Simulation summary

Calculations on Hf3Ta2Co2 [C2/m] with SevenNet-0 (machine-learned potential) yield an E_f of -0.2 eV atom⁻¹.

Calculations on InGa2P2Sb [Imm2] with r2SCAN meta-GGA yield a lattice parameter a of 4.078 angstrom, a length of lattice vector b of 12.41 angstrom, a unit-cell parameter c of 5.818 angstrom, a calculated density of 4.941 g/cm³, an avg. NN distance rNN of 2.444 angstrom and a smallest first-neighbour distance of antimony of 2.638 angstrom.

With SevenNet-l3i5 (machine-learned potential), we obtain for Mg2Sc2O5 [P63/mmc] a bulk modulus K of 140 GPa.

With rigid-ion Morse (force field), we obtain for rutile SnO2 [P4_2/mnm] (under biaxial strain of -2.25% in the (100) plane) an E_strain of 12.72 meV/atom and a mean in-plane normal stress in the tension-positive convention of -7.698 GPa.

With DFT-LDA, we obtain for YAu4Hg2 [I4/mmm] a V/N of 19 Å^3/atom.

Calculations on FeIr4In3 [P4/mmm] (under biaxial strain of -2.4% in the (001) plane) with r2SCAN meta-GGA yield a V/N of 16 Å^3/atom.

Calculations on LiTiNO [Pmmn] with PET-OMAD-S (machine-learned potential) yield a V/N of 9 Å^3/atom.

With revTPSS, we obtain for NaAlSiO4 [C2] an electron effective mass of 0.49 m_0.

Calculations on MnIrZn4 [C2/m] with HSE06 hybrid DFT yield a magnetic moment per atom of 0.0 μ_B/atom.

With r2SCAN meta-GGA, we obtain for Co5In2Ni [R3m] a magnetic moment per atom of 1.2 μ_B/atom.

Calculations on Pd3Se4 [C2/m] with DFT (PBEsol) yield a V/N of 19 Å^3/atom.

Calculations on CuSnZn2O4 [Imm2] (at 8 GPa) with TASK yield a D(E) averaged from about 0.2 eV below to about 0.2 eV above EF of 0.384 states/eV per atom.

Calculations on PdGeS [Pca2_1] (under biaxial strain of -0.75% in the (010) plane) with PET-MAD-S 1.6 (machine-learned potential) yield a V/N of 17 Å^3/atom.

With DFT (PBEsol), we obtain for Pd2Pt6Si [Immm] (-1% [010] uniaxial strain) a D(E) averaged from about 0.2 eV below to about 0.2 eV above EF of 1.012 states/eV per atom, an E_strain of 1.134 meV/atom and an applied uniaxial stress (σ > 0 for tension) of -2.635 GPa.

With SevenNet-l3i5 (machine-learned potential), we obtain for Ti2CoCuAl4 [R-3m] a C44 of 13.59 GPa, a ν_VRH of 0.411, a vL (polycrystal) of 5.605 km/s, an isotropic aggregate VS of 2.180 km/s and a Debye temperature from elastic constants of 305.0 K.

With BEEF-vdW, we obtain for Hf2SnSe6 [P-31m] a G_VRH of 11.59 GPa, a VRH Young's modulus of 29.30 GPa, a C11 of 85.85 GPa, a C12 of 24.34 GPa, a C13 of 4.09 GPa and a C33 of 15.45 GPa.

Calculations on Fe6AlSnC2 [Fm-3m] with optB86b-vdW+SOC yield a magnetic moment per atom of 0.5 μ_B/atom.

Calculations on La2NiCdO6 [R-3] with CHGNet 0.3.0 (machine-learned potential) yield a G_VRH of 32.16 GPa, a VRH Young's modulus of 89.24 GPa, a C11 of 200.2 GPa, a C12 of 123.0 GPa, a C13 of 91.35 GPa and a C33 of 185.0 GPa.

With MACE-MPA-0 (machine-learned potential), we obtain for Cs2PtTe2 [Immm] a minimum optical phonon frequency ω_min at the Γ point (imaginary modes negative) of 29.57 cm^-1.

Calculations on YAgAl [Pnma] with DFT (PBEsol) yield a V/N of 21 Å^3/atom.

Calculations on 1T-NbSe2 [P-3m1] with GFN1-xTB (tight binding) yield a V/N of 17 Å^3/atom. In experiments on NbSe2 (P-6m2), the volume is 22.24 Å³/atom (diffraction).

With TM, we obtain for Mo4Fe [I4/m] a D(E) averaged from about 0.2 eV below to about 0.2 eV above EF of 0.759 states/eV per atom, a spin polarization near the Fermi level of 17.10 % and a maximum site-projected spin moment of 2.311 μ_B.

With r²SCAN+SOC, we obtain for TiSi2-type TiGe2 (under biaxial strain of +1% in the (010) plane) a D(E) averaged from about 0.2 eV below to about 0.2 eV above EF of 0.344 states/eV per atom, an E_strain of 3.510 meV/atom and a mean in-plane normal stress in the tension-positive convention of 3.413 GPa.

With DFT (PBEsol), we obtain for MoPtPdCu [F-43m] (in the unit cell of CoPtPdCu) a D(E) averaged from about 0.2 eV below to about 0.2 eV above EF of 1.003 states/eV per atom and a mean magnitude of the group velocity on the Fermi surface of 2.518 10⁵ m/s.

Calculations on CdZn3S3Te [R3m] with r2SCAN meta-GGA yield a calculated smallest valence-to-conduction band gap at the same k-point of 1.472 eV.

With r²SCAN+D3(BJ), we obtain for ScPS4 [P-1] a lattice parameter a of 6.187 angstrom, a length of lattice vector b of 6.433 angstrom, a unit-cell parameter c of 6.642 angstrom, a calculated density of 2.600 g/cm³, an avg. NN distance rNN of 2.115 angstrom and a smallest first-neighbour distance of phosphorus of 1.997 angstrom.

With AM05, we obtain for MoGa12 [Im-3] a V/N of 16 Å^3/atom.

Calculations on NiCu6Zn [P4/mmm] (-0.75% biaxial strain in the (001) plane) with DFT (PBEsol) yield a D(E) averaged from about 0.2 eV below to about 0.2 eV above EF of 0.362 states/eV per atom, an E_strain of 0.641 meV/atom and a mean in-plane normal stress in the tension-positive convention of -1.183 GPa.

With r2SCAN meta-GGA, we obtain for La2Mn2O5 [Pbam] (+1.5% shear strain between [001] and [010]) a maximum site-projected spin moment of 3.859 μ_B, an E_strain of 0.595 meV/atom and a τ of 1.017 GPa.

With HSE06 hybrid DFT, we obtain for Ti6CoS2 [P-62m] (remark: doubtful: it includes the strain energy of another functional's geometry) an E_f of -0.8 eV atom⁻¹.

Calculations on CsY2TlSe4 [P-6m2] with HSE06 hybrid DFT yield a lattice parameter a of 4.201 angstrom, a unit-cell parameter c of 16.09 angstrom, a calculated density of 5.609 g/cm³ and an avg. NN distance rNN of 3.028 angstrom.

With EV93, we obtain for LuCo2In [Pmma] a D(E) averaged from about 0.2 eV below to about 0.2 eV above EF of 1.008 states/eV per atom, a spin polarization near the Fermi level of -58.91 % and a maximum site-projected spin moment of 1.646 μ_B.